rhodium | PBE | mean atomic volume 14.1 Å³/atom; vs expt.: volume = 13.75 Å³/atom (diffraction)
FeCoPt<sub>3</sub>PdNi<sub>2</sub> in Pmm2, superlattice, 2/2 stacking | PBE | mean atomic volume 13.5 Å³/atom
PdCo<sub>2</sub>Pt in C2/m | PBEsol | mean atomic volume 12.9 Å³/atom
ScInGa<sub>2</sub>O<sub>6</sub> in R3, superlattice, 2/2 stacking | PBEsol | mean atomic volume 10.8 Å³/atom
Sc<sub>2</sub>NbVSi<sub>4</sub> in Pm, superlattice, 2/2 stacking | optB88-vdW | mean atomic volume 16.2 Å³/atom
HfCl4 in P2/c | r2SCAN+D3(BJ) | mean atomic volume 26.8 Å³/atom; vs expt.: volume = 27.35 Å³/atom (diffraction)
HfZrCN in Pm, superlattice, 2/2 stacking | WC | mean atomic volume 12.2 Å³/atom
BaTaO<sub>3</sub> in Pm-3m | PBEsol | mean atomic volume 13.6 Å³/atom
VCo<sub>2</sub>Sn in Fm-3m | PBEsol | mean atomic volume 13.1 Å³/atom; vs expt.: volume = 13.46 Å³/atom (diffraction)
Cd4MgZnN4 in P4/nmm, 2 + 2 superlattice | SevenNet-l3i5 (machine-learned potential) | mean atomic volume 15.5 Å³/atom
ZrTi in P-3m1, superlattice, 4/4 stacking | revPBE | mean atomic volume 20.8 Å³/atom
CuCoNiGe<sub>2</sub> in Pm, superlattice, 4/4 stacking | r²SCAN | mean atomic volume 12.7 Å³/atom
CdHgSe<sub>2</sub> in P3m1, superlattice, 4/4 stacking | PBEsol | mean atomic volume 28.6 Å³/atom
MoWB8 in Pmmn, 2 + 2 superlattice | PET-MAD-S 1.6 (machine-learned potential) | mean atomic volume 8.4 Å³/atom
Co<sub>2</sub>NiPtCu<sub>4</sub> in P4mm, superlattice, 2/2 stacking | PET-OMat-S (machine-learned potential) | mean atomic volume 12.0 Å³/atom
Be<sub>4</sub>IBr<sub>6</sub>Cl in Pm, superlattice, 2/2 stacking | rev-vdW-DF2 | mean atomic volume 26.7 Å³/atom